Simulation summary

MoSeTe in P-3m1, #164, two-dimensional structure, 2-layer stack by GLLB-SC -> computed lowest direct band-gap energy E_dir 1.619 eV
(110)-oriented fluorite-type Al2Cu surface, 6.1 Å thick by DFT-PBEsol -> surface energy per unit area 1.43 J/m²
diamond cubic Si in Fd-3m, (111) surface, 12.6 Å film, hydrogen-capped by DFT-PBEsol -> E_vac − E_VBM 4.75 eV
(100)-oriented Pt2GeSi surface in Pmma, #51, 4.9 Å thick by optB88-vdW (remark: doubtful: it includes the strain energy of another functional's geometry) -> surface energy per unit area 0.70 J/m²
SnGe in P-3m1, #164, neutral B_{i}, 36-site supercell by DFT (LDA) -> N(E) within ~0.4 eV of E_F 0.456 states/eV per atom
YTiGe in P4/nmm, (100) surface, 10.0 Å film by DFT (LDA) -> computed band gap 0.00 eV
Hf3ZrSi4S4 in I4mm, #107 by PET-MAD-S 1.6+D3(BJ) (machine-learned potential) -> cell volume per atom 16.4 Å^3/atom
HfPdSi in Pnma, #62 by PET-OMat-S (machine-learned potential) -> cell volume per atom 16.3 Å^3/atom; vs measured: volume = 16.05 Å³/atom (diffraction)